crystal & symmetry & case & functional & remark & result & experimental value \\
\hline
AlAs$_3$Ga$_2$ & Cmc2$_1$ & - & PET-OMAD-S+D3(BJ) (machine-learned potential) & - & formation energy per atom -0.3 eV atom⁻¹ & - \\
ordered Ga$_{0.4}$Al$_{0.6}$Bi & I-4m2 & - & PET-OMat-S+D3(BJ) (machine-learned potential) & - & single-crystal elastic constant C44 27.57 GPa; Hill-averaged Poisson ratio 0.287; aggregate compressional wave velocity V$_P$ 3.258 km/s; shear sound speed (polycrystalline) 1.779 km/s; Debye temperature from elastic constants 185.4 K & - \\
AuPSr$_2$ & R-3m & - & HSE06 & doubtful & hole effective mass m$_h$* harmonically averaged over directions 0.725 m_0 & - \\
3C-CSi & F-43m & under biaxial strain of -0.5% in the (111) plane & CAM-B3LYP & - & lowest zone-center optical phonon frequency (negative if imaginary) 821.6 cm-1 & - \\
AgAuIn & F-43m & - & PBEsol & - & calculated bandgap 0.0 eV & - \\
NbRh & P4/mmm & +3.6% shear strain between [100] and [001] & CHGNet 0.3.0 (machine-learned potential) & without LO-TO splitting & highest phonon wavenumber at q = 0 (without LO–TO splitting) 151 cm-1 & - \\
Cr$_4$TiV & F-43m & - & HSE06 & - & lowest zone-center optical phonon frequency (negative if imaginary) 238.2 cm-1 & - \\
CuPt-ordered GaAs$_{0.5}$Sb$_{0.5}$ & - & - & PBEsol & - & bulk modulus B 58 GPa & - \\
Ba$_3$LaO$_4$ & I4/mmm & - & r2SCAN & - & a-axis lattice constant 5.418 Å; cell length c 10.92 Å; crystal density 6.370 g/cm³; average nearest-neighbor distance ⟨d$_{NN}$⟩ 2.603 Å & - \\
Mg$_2$O$_4$Si & P-3m1 & - & r2SCAN & - & calculated bandgap 5.6 eV & Mg2O4Si (forsterite, Pnma): band gap 8.8 eV \\
Pb4SnTe5 & I4/mmm & - & HSE06 & - & calculated lowest direct bandgap 0.867 eV & Pb0.8Sn0.2Te (alloy, Fm-3m): band gap 0.21 eV (300 K, p-type, electrolyte contact, near-surface region, capacitance-voltage extrapolation) \\
Co$_2$ReTi$_3$ & P4/mmm & - & r2SCAN & - & formation energy per atom -0.4 eV atom⁻¹ & - \\
Cu$_4$In$_3$O$_8$Y & R-3m & - & r2SCAN & - & mean atomic volume 14 Å³ per atom & - \\
Sc$_2$Se$_3$ & Immm & - & SCAN+rVV10 & - & mean atomic volume 24 Å³ per atom & - \\
O$_6$Sc$_2$SrTi & P-3m1 & - & HSE06 & - & calculated bandgap 3.2 eV & - \\
PbTe$_4$Zn$_3$ & R3m & - & r²SCAN+rVV10 & - & electron effective mass 0.48 m_0 & - \\
CsF$_6$ScZn & P312 & - & DSH & - & calculated lowest direct bandgap 12.30 eV & - \\
Cu8Co & I4/mmm & - & vdW-DF-cx & - & net magnetization 0.1 Bohr magnetons per atom & - \\
CdTiBr6 & R-3 & - & DD-r²SCANH & - & calculated bandgap 2.5 eV & - \\
BP & Fm-3m & - & HSE06 & - & mean atomic volume 10 Å³ per atom & BP (F-43m): volume 11.68 Å³/atom (diffraction) \\
thortveitite (O$_7$Sc$_2$Si$_2$) & - & uniaxially strained by -0.5% along [001] & rigid-ion Morse (force field) & - & mean atomic volume 12 Å³ per atom & unstrained O7Sc2Si2 (C2/m): volume 11.47 Å³/atom (diffraction) \\
PtTeO4 & I-4 & - & PET-MAD-S 1.6 (machine-learned potential) & - & lowest zone-center optical phonon frequency (negative if imaginary) 144.6 cm-1 & - \\
ordered Sn$_{0.125}$Ge$_{0.125}$Si$_{0.75}$ & P3m1 & - & r²SCAN+SOC & - & calculated bandgap 0.0 eV & - \\
Ru$_5$Si$_4$Ta & P4/mmm & - & r2SCAN & - & mean atomic volume 13 Å³ per atom & - \\